First-principles data

PBEsol gives CsCoS₂ in No. 71 a magnetic moment of 0.14 Bohr magnetons per atom.
SevenNet-l3i5 (machine-learned potential) gives InGaAl₄N₃P₃ in No. 8 (-3% strain applied along the [100] axis) an E_strained − E_unstrained of 4.491 meV per atom and a uniaxial stress (tension positive) of -2.985 GPa.
SevenNet-l3i5 (machine-learned potential) predicts that Cd₅HgTe₆ in No. 157 has a bulk modulus B of 36 GPa.
PBEsol gives TaNbCo₃Ag in No. 160 a heat of formation of 0.13 eV atom⁻¹.
HLE17 predicts that Mg₃HgS₃Te in No. 25 has a calculated electronic band gap of 1.41 eV.
PBEsol gives calcium titanate-type MgAl₂O₄ (+1% axial strain along [001] at fixed cross-section) an E_strained − E_unstrained of 1.048 meV per atom and a uniaxial stress (tension positive) of 3.864 GPa.
PBEsol gives B2 RuAl in Pm-3m (-1% biaxial strain in the (110) plane) a volume per atom of 13.0 A^3/atom. Measurements on unstrained RuAl (Pm-3m) find a volume of 13.39 Å³/atom (diffraction).
MACE-MPA-0 (machine-learned potential) predicts that Ni4AgSb in C2/m has a lowest optical phonon frequency at Γ (imaginary shown as negative) of 51.80 cm⁻¹.
HSE06+D3(BJ) gives SiSbH in P3m1 a calculated lowest direct bandgap of 2.721 eV.
r2SCAN+D4 gives CsAuZnSe₂ in No. 67 a hole conductivity effective mass (directional harmonic mean) of 0.717 mₑ.
EV93 predicts that BaSrAuP in No. 216 has a hole conductivity effective mass (directional harmonic mean) of 0.270 mₑ.
PBEsol gives Sc₃Rh₃Ge₂Si in No. 189 a bulk modulus B of 160 GPa.
PBEsol gives MoTa₂W₃ in No. 123 an elastic stiffness coefficient c33 of 468.4 GPa, an elastic stiffness coefficient c44 of 112.4 GPa, a free-carrier plasma energy averaged over all directions of 7.161 eV, a Drude ħω_p (ab-plane component) of 7.331 eV, a free-carrier plasma energy in the c direction of 6.807 eV and a ρ0λ averaged over transport directions of 8.822 10⁻¹⁶ Ω m².
r2SCAN+rVV10 gives PdSiS₃ in No. 12 (-2.25% strain applied along the [010] axis) a lowest optical phonon frequency at Γ (imaginary shown as negative) of 52.97 cm⁻¹.
r2SCAN predicts that B₄P₂AsSb in No. 160 has a hole conductivity effective mass (directional harmonic mean) of 0.279 mₑ.
r2SCAN predicts that Zn₃WN₄ in No. 121 has a volume per atom of 12.2 A^3/atom.
LDA gives RbNiH in No. 63 a magnetic moment of 0.03 Bohr magnetons per atom.
r2SCAN predicts that Ag₃NbSe₂Te₂ in No. 35 has a bulk modulus B of 22 GPa.
optB88-vdW predicts that TaWSe2Te2 in P-6m2 has a heat of formation of -0.37 eV atom⁻¹.
r2SCAN+rVV10 gives WNiCu₂ in No. 99 a DOS within ~0.2 eV of EF of 0.590 states/eV per atom and a mean Fermi speed of 4.383 10⁵ m/s.
mBEEF gives Bi₂VSbO₈ in No. 82 (pressurized to 20 GPa) a volume per atom of 11.8 A^3/atom.
SCAN gives Mg₃Cu₂ in No. 164 a DOS within ~0.2 eV of EF of 0.442 states/eV per atom.
r2SCAN predicts that MgCd3SeTe3 in Pm (on the lattice of MgCd3STe3) has an average nearest-neighbour interatomic distance of 2.700 Å and an average Se-site bond length (4 nearest neighbors) of 2.656 Å.
r2SCAN+D3(BJ) gives Ti₂Pt₂S₃Se₅ in No. 6 a heat of formation of -0.91 eV atom⁻¹.
r2SCAN+rVV10 predicts that Na2O in P-3m1 has a calculated lowest direct bandgap of 1.024 eV.
WC gives RbAlPH in No. 186 a heat of formation of -0.48 eV atom⁻¹.
PBEsol predicts that Ru₂ZrN in No. 65 has a DOS within ~0.2 eV of EF of 0.651 states/eV per atom, a Hill-averaged shear modulus GH of 87.24 GPa, a Hill Young's modulus EH of 233.5 GPa, a Poisson's ratio (Voigt–Reuss–Hill average) of 0.339, a polycrystalline P-wave velocity of 6.190 km/s and a transverse wave speed cT in a polycrystalline solid of 3.058 km/s.
SOGGA gives Cu3Au-type HfIr₃ a lowest optical phonon frequency at Γ (imaginary shown as negative) of 139.9 cm⁻¹.
PBEsol gives Al₂B₄N₅Sb in No. 146 a CBM effective mass of 1.36 mₑ.
HSE06 gives K₄Ga₃BC₄ in No. 44 a calculated electronic band gap of 0.54 eV.
PBEsol gives SrZnAg in No. 187 an e-ph resistivity at 300 K (I ∥ ab) of 12.06 μΩ cm, a phonon-limited electrical resistivity ρc at 300 K of 24.20 μΩ cm, an e-ph coupling constant of 0.371 and a mean free path of electrons at 300 K of 9.946 nm.
vdW-DF-cx gives IrIn₂ in No. 140 a volume per atom of 19.8 A^3/atom.